Computed values

We ran DFT-LDA on rutile hafnium dioxide (remark: doubtful; without LO-TO splitting) and found that its highest zone-center phonon frequency is 807 cm-1. Experimentally, HfO2 (P21/c) has a highest zone-centre phonon of 773 cm⁻¹ (Raman scattering).
When Ba₂SiMnS₆ (P-3m1) is calculated with MACE-MPA-0 (machine-learned potential) (remark: without LO-TO splitting), the highest zone-center phonon frequency is 358 cm-1.